Computed values

Formula & Symmetry & Method & Remark & Result & expt. \\
\hline
monoclinic germanium monophosphide & - & PBE & - & theoretical smallest direct gap 1.25 eV & band gap = 0.9 eV \\
BaTm2CuO5 & Pnma & r²SCAN+D3 & - & E_f -3.11 eV per atom & - \\
CdI2-type manganese diiodide & - & optB88-vdW & - & μ_spin(Mn) 4.40 μ_B & ordered moment = 4.6 μB (CdI2 type, for Mn, helimagnetic phase) \\
tetragonal ScAg2 & I4/mmm & optB86b-vdW & - & E_f -0.34 eV per atom & - \\
wolframite-type zinc tungsten oxide & - & B3LYP & without LO-TO splitting & top zone-centre optical mode 904 cm-1 & highest zone-centre phonon = 906.9 cm⁻¹ (wolframite, highest Raman-active mode (Ag); infrared modes not listed, Raman spectroscopy) \\
ilmenite nickel titanium oxide & R-3 & r²SCAN+D3 & with HSE06's ε∞ & highest Γ-point phonon frequency including LO-TO splitting 805 cm-1 & - \\
Na2O & Fm-3m & vdW-DF2 & - & atomic volume 14.6 A^3/atom & volume = 14.25 Å³/atom (diffraction) \\
beta-silver(I) iodide & - & OFR2 & - & unit cell dimension a 4.586 Å; unit-cell parameter c 7.477 Å & a = 4.592, c = 7.51 Å (wurtzite) \\